Q: What does HSE06 give for Cu₂ZnBSe₃Cl in Pmn2₁, No. 31?
A: The frequency of the highest optical mode at Γ calculated with the HSE06 hybrid functional, neglecting LO–TO splitting is 756 cm^-1, the maximum IR mode intensity calculated with HSE06 is 795 km/mol per formula unit, the volume-normalized sum of all IR mode intensities calculated with HSE06 is 11.73 km/mol per Å³, the HSE06-calculated ratio of the strongest infrared line's strength to the summed strength of all lines is 42 % and the ν (strongest IR line, HSE06) is 695 cm^-1.

Measurements on Ba2NiTeO6 (R-3m) find a highest zone-centre phonon of 750.7 cm⁻¹ (powder, Raman at ambient conditions).
Task: estimate the HSE06 result for Ba₂NiTeO₆ in C2/m, No. 12.
Answer: frequency of the highest optical mode at Γ calculated with the HSE06 hybrid functional, neglecting LO–TO splitting 753 cm^-1, maximum IR mode intensity calculated with HSE06 706 km/mol per formula unit, volume-normalized sum of all IR mode intensities calculated with HSE06 46.18 km/mol per Å³ and HSE06-calculated ratio of the strongest infrared line's strength to the summed strength of all lines 11 %